DFT results

[DFT (PBEsol)] Na2MoO4 (Fd-3m), Ta substituting for Mo, 1 in 8: computed largest spacing between adjacent energy levels near the Fermi level = 4.269 eV, computed electronic gap between occupied and empty levels = 0.000 eV [observed: undoped Na2MoO4 (Fd-3m): optical gap 4.57 eV (absorption edge from [F(R)hv]^2 plot, UV-Vis diffuse reflectance)]
[DFT (PBE)] Mg2GeSiN4 (#7), neutral N-site vacancy (site 3 of 4), 32-atom supercell: computed largest spacing between adjacent energy levels near the Fermi level = 1.783 eV, computed electronic gap between occupied and empty levels = 0.302 eV
[HSE06@PBE] ZnMg3O4 (#65), (001) biaxial strain ε = -1% (a {110} plane of the underlying cubic structure): computed largest spacing between adjacent energy levels near the Fermi level = 5.399 eV, computed electronic gap between occupied and empty levels = 5.399 eV
[HSE06@PBE] Al4Ga4P5As3 (#8): computed largest spacing between adjacent energy levels near the Fermi level = 1.960 eV, computed electronic gap between occupied and empty levels = 1.960 eV
[DFT-LDA] rock-salt SrO (Fm-3m), N substituting for O, 1 in 16: computed largest spacing between adjacent energy levels near the Fermi level = 2.222 eV, computed electronic gap between occupied and empty levels = 0.000 eV [observed: undoped SrO (Fm-3m): band gap 5.8 eV]
[DFT-LDA] ZrTi3O8 (Pm): computed largest spacing between adjacent energy levels near the Fermi level = 3.003 eV, computed electronic gap between occupied and empty levels = 3.003 eV
[TASK] t-ZrO2: computed largest spacing between adjacent energy levels near the Fermi level = 5.168 eV, computed electronic gap between occupied and empty levels = 5.168 eV [observed: band gap 5.8 eV (tetragonal)]
[HSE06@PBE] In4Se3S (#156): computed largest spacing between adjacent energy levels near the Fermi level = 0.975 eV, computed electronic gap between occupied and empty levels = 0.975 eV
[HSE06@PBE] Sr2MgB2S6 (C2/m): computed largest spacing between adjacent energy levels near the Fermi level = 2.621 eV, computed electronic gap between occupied and empty levels = 2.621 eV
[r2SCAN meta-GGA] In2Cu3ScO6 (#12), neutral H interstitial defect, 36-atom supercell: computed largest spacing between adjacent energy levels near the Fermi level = 0.606 eV, computed electronic gap between occupied and empty levels = 0.372 eV
[HSE06@PBE] MoWSe4 (#187): computed largest spacing between adjacent energy levels near the Fermi level = 1.248 eV, computed electronic gap between occupied and empty levels = 1.248 eV [observed: Mo0.5W0.5Se2 (monolayer, P63/mmc): optical gap 1.65 eV (monolayer, 12 K, photoluminescence)]
[HSEsol] rock-salt ScN (#225): computed largest spacing between adjacent energy levels near the Fermi level = 0.840 eV, computed electronic gap between occupied and empty levels = 0.840 eV [observed: band gap 0.9 eV]
[DFT (PBE)] InGa2AlO6 (Cm): computed largest spacing between adjacent energy levels near the Fermi level = 1.890 eV, computed electronic gap between occupied and empty levels = 1.890 eV
[SCAN] TiZr2Pb3O9 (#6), P-for-O substitution (site 8 of 9), 5.56% P doping: computed largest spacing between adjacent energy levels near the Fermi level = 0.353 eV, computed electronic gap between occupied and empty levels = 0.000 eV
[DFT (PBEsol)] VAlC2 (#186): computed largest spacing between adjacent energy levels near the Fermi level = 0.578 eV, computed electronic gap between occupied and empty levels = 0.578 eV
[HSE06 hybrid DFT] YScTa2O8 (P2), Nb substituting for Ta (site 1 of 2), 1 in 4: computed largest spacing between adjacent energy levels near the Fermi level = 5.321 eV, computed electronic gap between occupied and empty levels = 5.321 eV
[HSEsol] Sc2InGaO6 (Cm), N substituting for O (next to 1 Ga), 1 in 18 (remark: doubtful): computed largest spacing between adjacent energy levels near the Fermi level = 2.584 eV
[PW91] SiGe (P-6m2): computed largest spacing between adjacent energy levels near the Fermi level = 0.459 eV, computed electronic gap between occupied and empty levels = 0.459 eV [observed: Si0.5Ge0.5 (alloy, amorphous): optical gap 1.45 eV (film, hydrogenated a-Si,Ge:H, about 50 at.% Ge, glow discharge, Tauc plot)]
[r2SCAN meta-GGA] AlGaAs2 (#160), neutral As-site vacancy (next to 4 Ga), 32-atom supercell: computed largest spacing between adjacent energy levels near the Fermi level = 0.287 eV, computed electronic gap between occupied and empty levels = 0.000 eV
[HSE06@PBE] NaLiCl2 (P4/mmm): computed largest spacing between adjacent energy levels near the Fermi level = 6.939 eV, computed electronic gap between occupied and empty levels = 6.939 eV
[r2SCAN meta-GGA] In4Te5S (#8), neutral Te-site vacancy (site 2 of 3), 30-atom supercell: computed largest spacing between adjacent energy levels near the Fermi level = 0.814 eV, computed electronic gap between occupied and empty levels = 0.814 eV
[DFT-LDA] HfNF (#216): computed largest spacing between adjacent energy levels near the Fermi level = 3.828 eV, computed electronic gap between occupied and empty levels = 3.828 eV
[HSEsol] Sn3HfO8 (#65): computed largest spacing between adjacent energy levels near the Fermi level = 3.215 eV, computed electronic gap between occupied and empty levels = 3.215 eV
[DFT-LDA] NaScCl4 (Pbcn): computed largest spacing between adjacent energy levels near the Fermi level = 3.688 eV, computed electronic gap between occupied and empty levels = 3.688 eV
[HSE06@PBE] rock-salt SrTe (#225): computed largest spacing between adjacent energy levels near the Fermi level = 2.513 eV, computed electronic gap between occupied and empty levels = 2.513 eV [observed: smallest direct gap 3.6 eV (optical spectroscopy)]
[HSE06 hybrid DFT] PtSe2, In-for-Pt substitution in a sheet, 14.3% In doping: computed largest spacing between adjacent energy levels near the Fermi level = 1.641 eV, computed electronic gap between occupied and empty levels = 0.429 eV, total magnetization of the cell = 1 μ_B, largest single-site spin moment (m_max) = 0.064 μ_B
[r2SCAN meta-GGA] CaCsCl3 (#65), with -1.5% equibiaxial strain parallel to (110) in the ordered crystal's frame: computed largest spacing between adjacent energy levels near the Fermi level = 6.063 eV, computed electronic gap between occupied and empty levels = 6.063 eV
[PBE0@PBE] Os2Si3 (#60): computed largest spacing between adjacent energy levels near the Fermi level = 2.163 eV, computed electronic gap between occupied and empty levels = 2.163 eV [observed: band gap 2.3 eV (Ru2Si3 type, orthorhombic, 300 K, direct)]
[AM05] Al2InN3 (#8), S-for-N substitution (site 2 of 6), 1/18 substitution: computed largest spacing between adjacent energy levels near the Fermi level = 1.550 eV, computed electronic gap between occupied and empty levels = 0.000 eV
[HSE06 hybrid DFT] Al6C3N2 (#166), S-for-N substitution, 1/6 substitution (remark: doubtful): computed largest spacing between adjacent energy levels near the Fermi level = 0.791 eV, total magnetization of the cell = 0.342 μ_B, largest single-site spin moment (m_max) = 0.007 μ_B
[HSE03] Sn2S3Se, neutral Se-site vacancy in a sheet, 36-atom supercell: computed largest spacing between adjacent energy levels near the Fermi level = 1.185 eV, computed electronic gap between occupied and empty levels = 1.185 eV
[DFT (PBE)] Rb4STe (#166), neutral S-site vacancy, 24-atom supercell: computed largest spacing between adjacent energy levels near the Fermi level = 1.176 eV, computed electronic gap between occupied and empty levels = 0.521 eV